GaBP2 [R3m, no. 160]; PET-OMat-S (machine-learned potential); stiffness matrix element C44: 66.76 GPa; Poisson's ratio (Hill): 0.221; empirical-model Hv: 10.78 GPa; aggregate compressional wave velocity VP: 7.357 km s⁻¹; transverse acoustic velocity vT in polycrystalline form: 4.401 km s⁻¹; Debye temperature (elastic): 574.8 K
α-Si3N4, Se_N (site 1 of 4), 1/16 substitution; PBE0@PBE; calculated maximum gap around the Fermi energy: 3.224 eV; calculated HOMO-LUMO gap: 1.990 eV; M_tot per cell: 1 Bohr magnetons; largest atomic spin magnetic moment: 0.195 Bohr magnetons; vs experimental value: undoped Si3N4 (P31c): optical gap = 5.6 eV (powder, diffuse reflectance edge)
ScTaB2 [Pmn2_1, no. 31], (100) face, 4.7 Å slab; DFT (PBE) (remark: doubtful: it includes the strain energy of another functional's geometry); surface energy σ: 2.67 J/m^2
AgInBi [Imm2, no. 44], (100) face, 4.8 Å slab; DFT (PBEsol); workfunction: 3.98 eV
NbWGe2Si2 [Amm2, no. 38]; MACE-MPA-0 (machine-learned potential); bulk elastic modulus: 185 GPa
In2O3 [C2/m, no. 12]; DFT-LDA (remark: doubtful: it includes the strain energy of another functional's geometry); formation energy from the elements: -1.80 eV per atom; vs experimental value: In2O3 (Ia-3): formation enthalpy = -920 kJ/mol (298 K)
CuAl2-type FeSn2, (101) face, 8.1 Å slab; DFT-LDA (remark: not the ground state); DOS near EF (about ±0.2 eV): 0.834 states/eV per atom; electron spin polarization in an energy window around EF: -32.93 %; largest atomic spin magnetic moment: 1.900 Bohr magnetons
CuSnO2 [I4mm], (100) surface, 3.8 Å film; DFT (PBEsol); calculated band gap Eg: 0.00 eV
YMnAl [P4/nmm], (100) surface, 4.2 Å film; r2SCAN meta-GGA (remark: doubtful: it includes the strain energy of another functional's geometry); surface energy σ: 1.84 J/m^2
Ag2Ga2S3Se [P1, no. 1]; DFT-LDA; calculated band gap Eg: 0.53 eV
Ti2Cd [I4/mmm, no. 139], neutral V_Ti, 27-atom supercell, Ti-rich conditions; r2SCAN meta-GGA; formation enthalpy: 2.81 eV
FeCo4ZnO8 [R3m, no. 160]; MACE-MPA-0 (machine-learned potential); shear modulus (VRH average): 57.61 GPa; Hill-averaged Young's modulus: 150.8 GPa; maximum zone-centre vibrational frequency of the computational cell: 584.1 cm⁻¹; E_mix (ref. Fe5ZnO8 and Co5ZnO8, both F-43m): 2.678 meV/atom; Poisson's ratio (Hill): 0.309; aggregate compressional wave velocity VP: 6.134 km s⁻¹